Simulation summary

Formula	Space group	Case	Functional	Remark	Result	experiment
TlGaBiI	P6_3mc, #186	-	DFT (PBEsol)	doubtful	electronic DOS in a window of about ±0.2 eV centered on the Fermi energy 0.159 states/eV per atom	-
CaAu2In	Fm-3m	on the lattice of YAu2In	PW91	-	electronic DOS in a window of about ±0.2 eV centered on the Fermi energy 0.375 states/eV per atom; Fermi velocity averaged over the Fermi surface 9.602 10⁵ m/s	-
InGaNAs	R3m, #160	-	DFT (PBEsol)	-	electronic DOS in a window of about ±0.2 eV centered on the Fermi energy 0.104 states/eV per atom; arithmetic mean of the Voigt and Reuss shear moduli 38.05 GPa; Hill-averaged Young's modulus 100.2 GPa; elastic stiffness coefficient c11 152.9 GPa; elastic stiffness coefficient c12 66.35 GPa; elastic stiffness coefficient c13 50.71 GPa	-
L10 PtZn	-	(001) in-plane biaxial strain of -3.6%, no out-of-plane cell relaxation	MS2	-	electronic DOS in a window of about ±0.2 eV centered on the Fermi energy 0.221 states/eV per atom; Fermi velocity averaged over the Fermi surface 11.82 10⁵ m/s	-
hexagonal diiron phosphide	-	-	WC	-	electronic DOS in a window of about ±0.2 eV centered on the Fermi energy 1.110 states/eV per atom; spin polarization ratio near the Fermi energy -39.41 %; largest local spin magnetic moment μ_spin 2.027 Bohr magnetons	ordered moment 2.2 μB (for Fe, the largest, at the site with five P neighbours, by neutron diffraction)
Li2AgPb	F-43m, #216	-	DFT (PBEsol)	-	electronic DOS in a window of about ±0.2 eV centered on the Fermi energy 0.262 states/eV per atom; Fermi velocity averaged over the Fermi surface 10.31 10⁵ m/s; arithmetic mean of the Voigt and Reuss shear moduli 19.40 GPa; Hill-averaged Young's modulus 51.16 GPa; elastic stiffness coefficient c11 55.40 GPa; elastic stiffness coefficient c12 42.85 GPa	-
In5NAs4	R3m	+4.5% shear strain between [0001] and [1-100]	r2SCAN meta-GGA	-	electronic DOS in a window of about ±0.2 eV centered on the Fermi energy 0.070 states/eV per atom; elastic strain energy 3.857 meV per atom; σ_shear 1.052 GPa	-
WVS2Se2	P-6m2, #187	-2% uniaxial strain parallel to [1-100]	PBE+D3(BJ)	-	electronic DOS in a window of about ±0.2 eV centered on the Fermi energy 0.426 states/eV per atom; spin polarization ratio near the Fermi energy -38.87 %; largest local spin magnetic moment μ_spin 0.659 Bohr magnetons; elastic strain energy 4.436 meV per atom; applied uniaxial stress (σ > 0 for tension) -3.934 GPa	-
CaAgGe	P-62m, #189	-	r2SCAN meta-GGA	-	electronic DOS in a window of about ±0.2 eV centered on the Fermi energy 0.477 states/eV per atom	-
LiFe2CuO6	R32, #155	constrained to the LiOs2CuO6 lattice	DFT (PBE)	-	electronic DOS in a window of about ±0.2 eV centered on the Fermi energy 0.550 states/eV per atom; largest local spin magnetic moment μ_spin 2.559 Bohr magnetons	-
W4N3	I4/mmm, #139	constrained to the Nb4N3 lattice	DFT (PBEsol)	-	electronic DOS in a window of about ±0.2 eV centered on the Fermi energy 0.851 states/eV per atom	-
TiTaC2	R-3m, #166	-	DFT (PBE)	-	electronic DOS in a window of about ±0.2 eV centered on the Fermi energy 0.295 states/eV per atom; Fermi velocity averaged over the Fermi surface 6.786 10⁵ m/s	-
Mg3GaN	Pm-3m, #221	-	r2SCAN meta-GGA	-	electronic DOS in a window of about ±0.2 eV centered on the Fermi energy 0.275 states/eV per atom; arithmetic mean of the Voigt and Reuss shear moduli 60.56 GPa; Hill-averaged Young's modulus 146.4 GPa; elastic stiffness coefficient c11 147.4 GPa; elastic stiffness coefficient c12 52.07 GPa; elastic stiffness coefficient c44 71.09 GPa	-
HfZrTiN3	P3m1, #156	+3% isotropic strain within the (0001) plane	vdW-DF2	doubtful: the k-mesh, or the interpolation on it, may be too coarse	electronic DOS in a window of about ±0.2 eV centered on the Fermi energy 0.367 states/eV per atom	-
Ni3Cu3Sn2	P-6m2	+1.5% shear strain between [11-20] and [1-100]	DFT-LDA	-	electronic DOS in a window of about ±0.2 eV centered on the Fermi energy 0.515 states/eV per atom; elastic strain energy 0.513 meV per atom; σ_shear 0.791 GPa	-
BaHg2SnO5	P3m1, #156	constrained to the PbHg2SnO5 lattice	r2SCAN+D3(BJ)	-	electronic DOS in a window of about ±0.2 eV centered on the Fermi energy 0.425 states/eV per atom	-
NiAs-type CrTe	P63/mmc	+2.4% biaxial strain in the (11-20) plane	DFT (PBE)	-	electronic DOS in a window of about ±0.2 eV centered on the Fermi energy 0.670 states/eV per atom; spin polarization ratio near the Fermi energy 36.80 %; largest local spin magnetic moment μ_spin 3.380 Bohr magnetons	unstrained CrTe (NiAs type, P63/mmc): ordered moment 2.45 μB (for Cr)
YNi2B2Si	I4/mmm, #139	-	DFT (PBEsol)	-	electronic DOS in a window of about ±0.2 eV centered on the Fermi energy 0.342 states/eV per atom; direction-averaged ω_p 4.737 eV; in-plane Drude plasma frequency 4.789 eV; intraband plasma energy for polarisation parallel to the c axis 4.630 eV; directionally averaged resistivity–mean free path product 12.77 10⁻¹⁶ Ω m²; basal-plane ρλ 12.62 10⁻¹⁶ Ω m²	-
ZrCoH3 (zirconium cobalt trihydride)	Cmcm, #63	-	DFT (PBEsol)	-	electronic DOS in a window of about ±0.2 eV centered on the Fermi energy 0.492 states/eV per atom	-
ordered Ta0.25Nb0.75P	C2/m, #12	-	DFT (PBE)	-	electronic DOS in a window of about ±0.2 eV centered on the Fermi energy 0.733 states/eV per atom	-
Fe4PtNi5	P2/m	-4.5% biaxial strain in the (100) plane, other dimensions held	DFT (PBE)	-	electronic DOS in a window of about ±0.2 eV centered on the Fermi energy 0.821 states/eV per atom; spin polarization ratio near the Fermi energy -35.06 %; largest local spin magnetic moment μ_spin 2.521 Bohr magnetons	-
SiC	P-6m2	-	DFT-LDA	-	electronic DOS in a window of about ±0.2 eV centered on the Fermi energy 0.287 states/eV per atom; Fermi velocity averaged over the Fermi surface 10.76 10⁵ m/s; relative total energy (R3m phase taken as zero) 1265 meV per atom	-
SrAl2Si2	P-3m1, #164	-	r2SCAN meta-GGA	-	electronic DOS in a window of about ±0.2 eV centered on the Fermi energy 0.084 states/eV per atom	-
HfTaN2	P4/mmm, #123	-	r2SCAN meta-GGA	-	electronic DOS in a window of about ±0.2 eV centered on the Fermi energy 0.377 states/eV per atom; Fermi velocity averaged over the Fermi surface 9.754 10⁵ m/s	-